- magnesium zinc oxide MgZnO2 in Pna21, #33: hybrid DFT (HSE06) calculated E_gap 3.87 eV [experiment: MgZnO2 (alloy, P63mc): band gap 4.5 eV (film)]
- cobalt tungsten nitride Co2WN3 in Cm, #8: DFT (r2SCAN) magnetic moment 0.00 Bohr magnetons per atom
- cobalt germanide Co8Ge in C2/m, #12: DFT (r2SCAN) theoretical density 8.98 g/cm³, formation energy ΔE_cp relative to the most competing phases 64 meV atom⁻¹, crystal binding energy relative to isolated atoms 4.59 eV/atom, electronic DOS g(E_F) 0.67 per eV per atom
- intermetallic Zr6ReZn5 in Cmmm, #65: DFT (r2SCAN) volume per atom 18.3 A^3/atom
- cesium scandium iron telluride CsSc4Fe2Te2 in P4/mmm, #123: DFT (r2SCAN) volume per atom 27.0 A^3/atom
- tin germanide SnGe2 in Cmcm, #63: DFT (r2SCAN) volume per atom 26.6 A^3/atom
- Mg5CdS6 in C2/m, (10-1) surface: DFT (r2SCAN) valence band maximum below the vacuum level 5.50 eV
- lithium titanium oxide Li4Ti5O12 in Imma, #74: hybrid DFT (HSE06) volume per atom 10.3 A^3/atom